Q: What does r2SCAN give for ordered In0.5Ga0.25Al0.25P (space group I-4)?
A: The static k value is 11.6.

Task: estimate the r2SCAN result for Ba2CN2BrI (space group Cm) (under 1.5 GPa).
Answer: static k value 8.2

Q: What does r2SCAN give for RbLiZnTe2 (space group P3m1) (remark: doubtful)?
A: The static k value is 9.6.

Q: What does r2SCAN give for CsClF6 (space group R-3) (+1.6% isotropic strain within the (0001) plane)?
A: The static k value is 8.8.

Q: What does PBEsol give for beryllium telluride (space group P4_2/mnm)?
A: The static k value is 8.2.

Q: What does r2SCAN give for tetragonal YNbO4 (space group I41/a) (+1.6% biaxial strain in the (001) plane)?
A: The static k value is 18.3.

Q: What does r2SCAN give for ordered Cs0.5Rb0.5KAuSb (space group Pm) (-1% isotropic strain within the (001) plane) (remark: doubtful)?
A: The static k value is 11.9.

Q: What does r2SCAN give for ordered Mg0.25Cd0.25Zn0.5S (space group R3m) (-3.6% uniaxial deformation along [11-20])?
A: The static k value is 8.2.

Task: estimate the PBEsol result for AlB4N5 (space group I-4).
Answer: static k value 8.2

Q: What does PBEsol give for InGa2AlP4 (space group P-42m)?
A: The static k value is 12.5.

Task: estimate the r2SCAN result for CdSiAsP (space group I2_12_12_1).
Answer: static k value 12.9

Experiment gives BaO2 (C11, I4/mmm) a static permittivity of 10.7 (at 2 MHz).
Q: What does r2SCAN give for BaO2 (space group Immm)?
A: The static k value is 11.5.

Task: estimate the r2SCAN result for InHOS (space group P21/m).
Answer: static k value 8.8

Task: estimate the SOGGA result for ordered Cd0.4Zn0.6Te (space group I-4m2) (remark: doubtful).
Answer: static k value 11.9

Task: estimate the PBEsol result for SnZrCl6 (tin zirconium chloride) (space group R-3).
Answer: static k value 37.8

Task: estimate the r2SCAN+D3(BJ)-ATM result for TiCs2I2Br4 (space group I4/mmm).
Answer: static k value 7.7

Task: estimate the r2SCAN+D3(BJ) result for orthorhombic zinc silicon nitride (-1% isotropic strain within the (001) plane).
Answer: static k value 9.0

Q: What does PBEsol give for Na3Li3H4At2 (space group C222)?
A: The static k value is 13.5.

Q: What does r2SCAN give for PbSr4TeSe4 (space group I4/m)?
A: The static k value is 22.1.

Task: estimate the LDA result for K2SeI4 (space group I4/mmm).
Answer: static k value 8.9

Measurements on ZnS (F-43m) find a static permittivity of 8 (polycrystal, hot-pressed, at 8.5-12 GHz).
Q: What does r2SCAN+D3(BJ)-ATM give for 10H-zinc sulfide (space group P6_3mc)?
A: The static k value is 8.4.

Q: What does PBEsol give for HfSn2C3 (hafnium tin carbide) (space group P3m1)?
A: The static k value is 15.3.

Q: What does r2SCAN+D4 give for ordered Cd0.5Mg0.5S0.75Se0.25 (space group Pmm2)?
A: The static k value is 7.6.

Measurements on Ga2O3 (alpha, corundum, R-3c) find a static permittivity of 12.14 (film, in the basal plane, 300 K, infrared ellipsometry with LST relation).
Q: What does PBEsol give for alpha-Ga2O3 (space group R-3c) (+4.5% uniaxial strain along [1-100])?
A: The static k value is 16.5.